Computed values

Experimentally, unstrained GeO2 (P42/mnm) has a static permittivity of 14.5 (single crystal, in the basal plane, infrared reflectance). When alpha-PbO2-type germanium(IV) oxide ([010], [100] shear strain component = +4.5%) is calculated with DFT-PBEsol, the static dielectric constant is 14.6.
We ran DFT-HSE06 on monoclinic InB3N4 [#6] (remark: without LO-TO splitting) and found that its highest zone-center phonon frequency is 1261 cm-1.
We ran DFT-PBEsol on hexagonal CaCdAsH [#186] (uniaxial strain ∥ [11-20]: +1%) (remark: doubtful) and found that its static dielectric constant is 16.8.
We ran HISS on cubic ZrVRu2 [#225] and found that its bulk modulus is 238 GPa.
We ran MS2 on cubic ScCo2In [#225] and found that its density of states within about 0.2 eV of the Fermi level is 0.305 states/eV per atom and its mean Fermi velocity is 2.411 10⁵ m/s.
When tetragonal TiNbAs [#129] (fixed ScNbAs cell) is calculated with DFT-HSE06, the calculated band gap is 0.00 eV.
When orthorhombic CaHfNb2B8 [#71] is calculated with DFT-PBEsol, the elastic Debye temperature is 883.2 K.
We ran DFT-HSE06 on orthorhombic ordered Zn2Ga0.5Al0.5 [#47] and found that its calculated band gap is 0.00 eV.
We ran PET-MAD-S 1.6 (machine-learned potential) on MgCdAl4O8 [F-43m] and found that its volume is 10.0 Å³/atom.
In experiments on SrGeP2O8 (C2/c), the volume is 12.17 Å³/atom (293 K, diffraction). When monoclinic SrGeP2O8 [#12] is calculated with DFT-PBEsol, the volume is 12.2 Å³/atom.
We ran DFT-HSE06 on tetragonal NbRh2Cu [#123] and found that its volume is 13.9 Å³/atom.
When PtS2Cl2 [C2/m] (+2.4% uniaxial strain along [010]) is calculated with PET-MAD-S 1.6+D3(BJ) (machine-learned potential) (remark: without LO-TO splitting), the highest zone-center phonon frequency is 438 cm-1.